PBEsol predicts that Mg2ZnO3 [P-3m1] (+2% biaxial strain in the (0001) plane) has a lowest optical phonon at the zone centre (negative if imaginary) of 109.7 cm⁻¹, a mean electronic relative permittivity of 3.523, a long-wavelength refractive index (mean over directions) of 1.877 and a birefringence (extraordinary less ordinary index) of -0.011.

MACE-MPA-0 (machine-learned potential) gives CuGe3Se3Te [P4/mmm] a volume of 22.2 Å³ per atom.

PBE0 predicts that CsBr [Pm-3m, No. 221] (fixed TlBr cell) has a computed band gap of 7.26 eV. In the lab, unstrained CsBr (CsCl type, Pm-3m) shows a band gap of 7.3 eV (mostly low-temperature values).

SevenNet-l3i5 (machine-learned potential) gives GaAl2B3N6 [P3m1, No. 156] a lowest optical phonon at the zone centre (negative if imaginary) of 93.54 cm⁻¹.

AM05 gives NbNO [I41md] (-1.5% biaxial strain in the (001) plane) a computed band gap of 1.06 eV. Experiment gives NbNO (P21/c) an optical gap of 2.1 eV (at an unstated temperature, on a film).

PBE predicts that InGa3As2Sb2 [Pm, No. 6] (-1% biaxial strain parallel to (001)) (remark: doubtful) has a density of states within about 0.2 eV of the Fermi level of 0.072 states/eV per atom.

PET-OMat-S (machine-learned potential) gives PtAl3 [P4/mmm, No. 123] (fixed CuAl3 cell) a lowest optical phonon at the zone centre (negative if imaginary) of 94.34 cm⁻¹.

LDA predicts that CuHFCl [R3m] has a volume of 15.4 Å³ per atom.

PBEsol predicts that bcc Ta (at 8 GPa) has a volume of 17.0 Å³ per atom. When Ta (Im-3m) at ambient pressure is measured, the volume is 18.06 Å³/atom (diffraction).

PBEsol gives MgZnAl4O8 [F-43m, No. 216] (+1.2% biaxial strain parallel to (001)) a density of 3.996 g/cm³, a mean distance to the nearest neighbour of 1.922 Å, a shortest distance from Zn to its first shell of neighbours of 1.960 Å, a longest distance from Zn to its first shell of neighbours of 1.960 Å and a strain normal to the (001) plane of -1.378 %.

PBEsol predicts that Na2HgSn [F-43m, No. 216] (remark: without LO-TO splitting) has a highest zone-center phonon frequency of 181 cm⁻¹.

PBE predicts that Cd3B2Sn3C2 [P-6m2] (+1.6% biaxial strain in the (0001) plane) has a computed band gap of 0.00 eV.

GW (G0W0 from PBE) predicts that rutile GeO2 [P4_2/mnm, No. 136] has a computed band gap of 3.65 eV. In the lab, it shows a band gap of 4.68 eV (rutile, 10 K, optical absorption).

PBE gives aluminate sodalite Cd4Al6O12S a mean electron effective mass of 0.38 electron masses.

PBE gives zinc-blende HgSe [F-43m] (+1.5% biaxial strain in the (001) plane) an energy relative to the unstrained cell of 1.430 meV/atom and a mean in-plane stress, positive in tension of 0.501 GPa.

vdW-DF-C09 gives Ba2LaTaO6 [R-3, No. 148] a computed smallest direct gap of 3.748 eV.